Formula  Space group  System  Method  Remark  Result  measured
intermetallic Au4InSn  R3  -  LDA  -  density of states within about 0.2 eV of the Fermi level 0.289 states/eV per atom  -
intermetallic Li2Pt7Pd7  C2  +0.5% biaxial strain in the (001) plane  PET-OMat-S (machine-learned potential)  -  energy relative to the unstrained cell 0.675 meV/atom; mean in-plane stress, positive in tension 1.426 GPa  -
Au  Fm-3m  -  EAM (force field)  -  bulk modulus 180 GPa  bulk modulus = 166 GPa (approximate)
Mg2GeO4  P-3m1  -  r2SCAN+D3(BJ)  -  electron effective mass 0.40 electron masses  -
intermetallic Fe2Rh3In  P-3m1  +1% biaxial strain in the (11-20) plane  GGA-PBEsol  -  lattice constant a 4.309 Å; lattice constant c 5.375 Å; density 10.38 g/cm³; mean distance to the nearest neighbour 2.583 Å; shortest distance from Rh to its first shell of neighbours 2.553 Å; longest distance from Rh to its first shell of neighbours 3.251 Å  -
K2PdC2 (potassium palladium carbide)  P-3m1  -  GW (G0W0@PBE)  -  calculated band gap 1.92 eV  optical gap = 2.55 eV (at the absorption edge's inflection point, at an unstated temperature, by diffuse reflectance, on a powder)
Sc2Y2AlN5 (scandium yttrium aluminum nitride)  C2/m  -  WC  doubtful: the gap is so narrow that the bands may be inverted  hole mass (harmonic mean over directions) 0.399 m_e  -
GdN (gadolinium nitride)  Fm-3m  -4.5% biaxial strain in the (001) plane, other dimensions held  GGA-PBE  -  magnetic moment 3.49 μB per atom  unstrained GdN (Fm-3m): saturation moment per atom = 3.3 μB (0 K)
Sc4In3N7 (scandium indium nitride)  R-3m  R-3m order with 43% unlike pairs  GGA-PBE  -  volume 12.2 Å³ per atom  -
PtNiAlAs  Pmn21  -0.75% biaxial strain in the (001) plane  GGA-PBE  -  longest distance from As to its first shell of neighbours 2.857 Å; strain normal to the (001) plane 1.040 %  -
Pb2SSe  -  sheet, +1.5% biaxial strain in its plane  WC  -  calculated smallest direct gap 1.307 eV  -
SnZr3Ge4 (tin zirconium germanide)  P-43m  -  r²SCAN  -  volume 29.2 Å³ per atom  -
wurtzite ZnS  -  -  Stillinger-Weber (force field)  -  shear modulus (Hill average) 22.24 GPa; Young's modulus (Hill average) 61.03 GPa; elastic constant C11 111.2 GPa; elastic constant C12 64.92 GPa; elastic constant C13 63.11 GPa; elastic constant C33 111.3 GPa  shear modulus = 33.3 GPa (single crystal), Young's modulus = 87.3 GPa (single crystal), C11 = 122 GPa (single crystal, ultrasonic), C12 = 59 GPa (single crystal, ultrasonic), C13 = 46 GPa (single crystal, ultrasonic), C33 = 138 GPa (single crystal, ultrasonic)
ScIn2GaO6 (scandium indium gallium oxide)  R3  -1.2% biaxial strain in the (0001) plane  r2SCAN+D3(BJ)  -  energy relative to the unstrained cell 3.866 meV/atom; mean in-plane stress, positive in tension -4.547 GPa  -
Y2ScInN4 (yttrium scandium indium nitride)  P2/m  -  PET-OMAD-S+D3(BJ) (machine-learned potential)  -  volume 12.7 Å³ per atom  -
ordered W0.5Mo0.5S2  P-6m2  -  HSE06@PBE  -  calculated band gap 1.39 eV  W0.5Mo0.5S2 (alloy, P63/mmc): band gap = 1.4 eV (photoluminescence at ambient conditions)
intermetallic CoZn  P-6m2  -  GGA-PBEsol  -  magnetic moment 0.64 μB per atom  -
Y2ScBN4  I4/mmm  -  GGA-PBE  -  lowest optical phonon at the zone centre (negative if imaginary) -487.8 cm⁻¹  -
Au2Cu2InBi  I4mm  -  GGA-PBEsol  -  formation energy -0.06 eV per atom  -
TiTa2Nb2Ru5  P4/mmm  at 2.5 GPa  r²SCAN  -  change in volume -1.019 %  -
InGaO3 (indium gallium oxide)  C2/m  -  GGA-PBEsol  doubtful  hole mass (harmonic mean over directions) 0.608 m_e  -
YPb2PS6  Fm-3m  -  GGA-PBEsol  -  density 5.567 g/cm³; mean distance to the nearest neighbour 2.471 Å; lattice constant a 9.535 Å; mean distance from the Y site to its 6 nearest neighbours 2.569 Å  -
ordered Sn0.5Ge0.5  Pmma  +2.25% shear strain between [100] and [010]  GFN1-xTB (tight binding)  without LO-TO splitting  highest zone-center phonon 227 cm⁻¹  -
In4P2AsSb  R3m  +1.6% biaxial strain in the (0001) plane, other dimensions held  PET-MAD-S 1.6 (machine-learned potential)  -  energy relative to the unstrained cell 5.854 meV/atom; mean in-plane stress, positive in tension 1.985 GPa  -
intermetallic Au4Cd  R-3m  -  PET-MAD-S 1.6 (machine-learned potential)  without LO-TO splitting  highest zone-center phonon 143 cm⁻¹  -
Ta6CN2  P312  -  LAK  doubtful: it includes the strain energy of another functional's geometry  formation energy -0.84 eV per atom  -
ordered ZnS0.6Te0.4  R3m  -3% uniaxial strain along [11-20]  Stillinger-Weber (force field)  -  volume 23.1 Å³ per atom  -
ordered InSe0.5S0.5  P-6m2  -  PET-OMAD-S+D3(BJ) (machine-learned potential)  -  volume 26.1 Å³ per atom  -
full-Heusler MnPd2Sb  -  -0.8% uniaxial strain along [001]  LDA (VWN)  -  magnetic moment 1.05 μB per atom  unstrained MnPd2Sb (L2_1 Heusler, Fm-3m): saturation moment per atom = 1.1 μB
TaWTe4  P-6m2  -  optB88-vdW  -  formation energy -0.19 eV per atom  -
PbB2SnO6  R-3  -  HSE06@PBE  -  calculated smallest direct gap 5.482 eV  -
ordered Na0.25Li1.75O  Cm  -0.5% biaxial strain in the (010) plane  GGA-PBEsol  -  electron effective mass 0.66 electron masses  -